Computed values

At the DFT (r2SCAN) level, intermetallic LaCo₂Zn in R3m, No. 160 shows a CIELAB lightness L* of 79, a CIE a* of -1, a CIELAB b* of 1 and a CIELAB chroma of 1.
At the DFT (r2SCAN) level, Ce₂HS₂F in P6̄m2, No. 187 shows a hole effective mass m_h* in the (001) plane of 21 mₑ and a c-axis hole effective mass of 49 mₑ.
At the DFT (r2SCAN) level, intermetallic Zr₂CoGa₃ in P6₃/mmc, No. 194 shows an average Bader charge of Zr of 1.21 e, an average Bader charge of Co of -0.59 e and an average Bader charge of Ga of -0.61 e.
At the DFT (r2SCAN) level, RbYP₄O₁₂ in P2₁/c, No. 14 shows a Rb 4p PDOS per atom integrated over occupied states of 6.0, a rubidium 4p band centre (filled states only, valence band top at zero) of -8.05 eV, an Y 4d PDOS per atom integrated over occupied states of 1.1, an yttrium 4d band centre (filled states only, valence band top at zero) of -3.39 eV, a P 3p PDOS per atom integrated over occupied states of 1.1 and a phosphorus 3p band centre (filled states only, valence band top at zero) of -5.41 eV.
According to DFT (r2SCAN), V₇Ru₆B₈ (vanadium ruthenium boride) in P6/m, No. 175 has a resistivity–mean free path product along the worst axis of 45.9 ×10⁻¹⁶ Ω m².
According to hybrid DFT (HSE06), SrZrSiO₅ in C2/c, No. 15 has a computed band-gap energy of 6.10 eV.
At the DFT (r2SCAN) level, Pd2Cu5Au in I4/mmm shows a CIELAB lightness L* of 83, a CIE a* of 1, a CIELAB b* of 5 and a CIELAB chroma of 5.
At the DFT (r2SCAN) level, intermetallic Y₁₀PtIn₃ in P6₃/mmc, No. 194 shows an average Bader volume per Y atom of 23.5 Å^3, an average Bader volume per Pt atom of 41.0 Å^3 and an average Bader volume per In atom of 42.9 Å^3.
At the r²SCAN+rVV10 level, Cs₂TiIBr₅ in I4mm, No. 107 shows a V/N of 34.9 Å³/atom.
According to DFT (r2SCAN), Zr₂Fe₁₂As₇ (zirconium iron arsenide) in Pm, No. 6 has a Zr 4d partial density of states at the Fermi level per eV per Zr atom of 0.53, a Fe 3d partial density of states at the Fermi level per eV per Fe atom of 0.57, an As 4s partial density of states at the Fermi level per eV per As atom of 0.012 and an As 4p partial density of states at the Fermi level per eV per As atom of 0.093.
According to DFT (r2SCAN), Na4CeNp3S8 in R-3m has a S 3p PDOS per atom integrated over occupied states of 4.8 and a sulfur 3p band centre (filled states only, valence band top at zero) of -3.42 eV.
At the r²SCAN+U level, Li₄Cu₃Cr₃Sb₂O₁₆ in Cm, No. 8 shows a g(E_F) of 0.10 per eV per atom.
According to DFT (r2SCAN), GdYO₃ (gadolinium yttrium oxide) in Pnma, No. 62 has a Gd 5d PDOS per atom integrated over occupied states of 1.2, a gadolinium 5d band centre (filled states only, valence band top at zero) of -1.86 eV, a Gd 4f PDOS per atom integrated over occupied states of 7.1, a gadolinium 4f band centre (filled states only, valence band top at zero) of -2.27 eV, an Y 4d PDOS per atom integrated over occupied states of 1.2 and an yttrium 4d band centre (filled states only, valence band top at zero) of -2.00 eV.
According to r²SCAN+U, Fe₇O₄(PO₄)₄ in P1̄, No. 2 has a density of states effective mass for electrons of 5.4 mₑ, an effective density of states for electrons at T = 300 K of 3.1e+20 per cm³, an energy separation to the next conduction band of the same spin of 0.31 eV, an energy distance to the bottom of the conduction band of opposite spin of 0.42 eV, a hole mass of 9.1 mₑ and a density of states effective mass of holes of 9.0 mₑ.
According to hybrid DFT (HSE06), KCl (potassium chloride) has a computed E_g^dir of 6.60 eV and a computed electronic band gap E_g with SOC included of 6.56 eV. In experiments on it, the band gap is 8.7 eV and the band gap is 8.5 eV (NaCl structure, approximate value).
At the DFT (r2SCAN) level, FeNi2Pd5 in Pbam shows a Fe 3d PDOS per atom integrated over occupied states of 6.4, an occupied Fe 3d band centre relative to E_F of -3.92 eV, a Ni 3d PDOS per atom integrated over occupied states of 8.7, an occupied Ni 3d band centre relative to E_F of -1.89 eV, a Pd 4d PDOS per atom integrated over occupied states of 9.3 and an occupied Pd 4d band centre relative to E_F of -3.07 eV.
According to r²SCAN+U, Li₆Pu₂O₇ (lithium plutonium oxide) in P1̄, No. 2 has a Pu 6d PDOS per atom integrated over occupied states of 1.5, a plutonium 6d band centre (filled states only, valence band top at zero) of -3.43 eV, a Pu 5f PDOS per atom integrated over occupied states of 4.8, a plutonium 5f band centre (filled states only, valence band top at zero) of -1.12 eV, an O 2p PDOS per atom integrated over occupied states of 5.0 and an oxygen 2p band centre (filled states only, valence band top at zero) of -2.60 eV.
At the r²SCAN+rVV10 level, intermetallic CeNiBi₂ in P4/nmm, No. 129 shows a computed electronic band gap E_g with SOC included of 0.00 eV.
At the r²SCAN+rVV10 level, C₈H₆BrCl₃O in P1̄, No. 2 shows a V/N of 12.8 Å³/atom. In experiments on C8H6BrCl3O (P-1), the volume is 13.93 Å³/atom (293 K, diffraction).
At the DFT (r2SCAN) level, NdPdSb in P63/mmc shows a CIELAB lightness L* of 73, a CIE a* of 3, a CIELAB b* of 9 and a CIELAB chroma of 10.
At the DFT (r2SCAN) level, Sr2Au7Ga in P-4m2 shows an average Bader charge of Sr of 1.49 e, an average Bader charge of Au of -0.50 e and an average Bader charge of Ga of 0.51 e.
According to DFT (r2SCAN), Ca₂Ni₃CuAs₄ (calcium nickel copper arsenide) in P4̄m2, No. 115 has a V/N of 16.5 Å³/atom.
According to DFT (r2SCAN), intermetallic NbPd₆Ag in P4/mmm, No. 123 has a dip position in the reflection spectrum of 420 nm and a reflectance at the local minimum of the reflection spectrum of 62 %.
At the DFT (r2SCAN) level, TiTa4Se8 in P63/mmc shows a nearest-neighbour bond length d(Ta–Se) of 2.57 Å and a nearest-neighbour bond length d(Ti–Se) of 2.59 Å.
At the r²SCAN+rVV10 level, La4PTe3 in R-3m shows an interband imaginary permittivity ε″ at 0.5 eV of 48, an interband imaginary permittivity ε″ at 0.75 eV of 12, an interband imaginary permittivity ε″ at 1 eV of 4.1, an interband imaginary permittivity ε″ at 1.25 eV of 2.7, an interband imaginary permittivity ε″ at 1.5 eV of 2.5 and an interband imaginary permittivity ε″ at 2 eV of 2.4.
At the DFT (r2SCAN) level, LaAuZn in Pnma shows a second-order elastic constant C11 of 67.0 GPa, a second-order elastic constant C12 of 49.0 GPa, a second-order elastic constant C13 of 45.9 GPa, a second-order elastic constant C22 of 135 GPa, a second-order elastic constant C23 of 70.9 GPa and a second-order elastic constant C33 of 110 GPa.
According to hybrid DFT (HSE06), RbLiSrCl₄ (rubidium lithium strontium chloride) in P2₁/m, No. 11 has a computed E_g^dir of 6.42 eV and a computed electronic band gap E_g with SOC included of 6.41 eV.
At the r²SCAN+U level, NiIrF6 in P-31c shows a hole effective mass m_h* in the (001) plane of 12 mₑ and a c-axis hole effective mass of 6.0 mₑ.
At the DFT (r2SCAN) level, intermetallic Ti₄CoSn in P4/mcc, No. 124 shows a ΔE_f of -0.15 eV atom⁻¹.
According to DFT (r2SCAN), intermetallic NbMnRuGa in F4̄3m, No. 216 has a V/N of 14.8 Å³/atom.
At the r²SCAN+rVV10 level, K₈O₄Br in C2/m, No. 12 shows a V/N of 31.9 Å³/atom.
According to DFT (r2SCAN), Au₃SiBi in Pmn2₁, No. 31 has a Bi 6p PDOS per atom integrated over occupied states of 3.0 and an occupied Bi 6p band centre relative to E_F of -3.42 eV.